Crystal; Symmetry; System; Functional; Remark; Result; measured
La4CoO8; Cmmm; -; hybrid DFT (HSE06); -; heat of formation -2.89 eV/atom; -
Li4Cu3Ni3Te2O16; C2; -; DFT (r2SCAN); -; "G 61 GPa; elastic modulus 158 GPa"; -
orthorhombic GdCd5 intermetallic; Cmmm; -; DFT (r2SCAN); -; heat of formation -0.20 eV/atom; -
γ-nickel(II) orthosilicate; -; -; r2SCAN+U; -; V/N 9.3 Å3/atom; volume = 9.30 Å³/atom (296 K, diffraction)
tetragonal ordered Mg0.5Hg0.25Zn0.25Te; I-42m; -; DFT (r2SCAN); -; V/N 32.8 Å3/atom; -
orthorhombic zirconium cobalt germanide (ZrCoGe); Pnma; -; DFT (r2SCAN); -; "root-mean-square band velocity at E_F 2.18 10⁵ m/s; intraband plasma frequency for a-axis polarisation 2.06 eV; plasma frequency along the b axis 2.54 eV; Drude plasma frequency for E ∥ c 2.33 eV"; -
Ho5Ni2Bi; I4/mcm; -; DFT (r2SCAN); -; V/N 24.2 Å3/atom; -
tetragonal Ru2Be2Ga intermetallic; P4/mbm; (210) facet; DFT (r2SCAN); -; surface energy γ 2.25 J/m^2; -
ZnFeCrO4; Imma; (103) surface; r2SCAN+U; may be polar; surface energy γ 1.61 J/m^2; -
monoclinic KGdC2O6; C2/c; -; PBEsol, at the ground state's structure; -; Ce(III) 5d level depth below E_C (est.) 0.70 eV; -
triclinic magnesium mercury ruthenium sulfide (Mg8Hg3RuS12); P1; (02-1) facet; DFT (r2SCAN); may be polar; surface energy γ 0.69 J/m^2; -
monoclinic titanium tungsten oxide (TiWO4); P2/m; -; r2SCAN+U; -; "G 100 GPa; elastic modulus 264 GPa"; -